Computed values

crystal	space group	case	theory	remark	result	lab value
Th₂Ge	I4/mcm, no. 140	-	PET-MAD-S 1.6 (machine-learned potential)	without LO-TO splitting	highest-frequency Γ mode without LO–TO splitting 170 cm-1	-
MgPb₄S₃Se₂	Cm, no. 8	-	SevenNet-0 (machine-learned potential)	-	enthalpy of formation -0.7 eV per atom	-
WMoS₄	-	two-dimensional crystal	DFT-HSE06	doubtful: the k-points may have missed a band edge, or a crossing of bands	computed smallest direct gap 0.349 eV	-
SrMn₃Sn₄O₁₂	Im3̄, no. 204	-	DFT-r2SCAN	-	highest spin moment of any atom 4.540 μ_B	-
La₂Ag₄PbGa	R3̄m, no. 166	-	PW91	-	DOS within ~0.2 eV of E_F 0.298 states/eV per atom	-
Fe₂Pt₃Pd₃	P4mm, no. 99	-	LAK	doubtful: it includes the strain energy of another functional's geometry	enthalpy of formation -0.2 eV per atom	-
Ag₄Br₃Cl	Pm3̄m, no. 221	-	DFT-PBE	-	mean atomic volume 24 A^3/atom	-
IrPtGeSi	Pm, no. 6	-1.5% biaxial strain in the (001) plane	BLYP	-	DOS within ~0.2 eV of E_F 0.161 states/eV per atom	-
KNbH₃	Pm3̄m, no. 221	+2% biaxial strain in the (111) plane	DFT-PBE	-	E_strain 3.849 meV atom⁻¹; average in-plane stress (tensile positive) 2.565 GPa	-
Cd4HgTe5	Cm	-	HSE06@PBE	-	computed energy band gap 1.1 eV	Cd4HgTe5 (alloy, F-43m): band gap 1.05 eV (300 K, optical transmission)
K2NiF4-type strontium orthostannate	I4/mmm, no. 139	-	DFT-PBE	-	mean atomic volume 15 A^3/atom	-
Pb₂SSe	P4mm, no. 99	-	rev-vdW-DF2	-	enthalpy of formation -0.6 eV per atom	-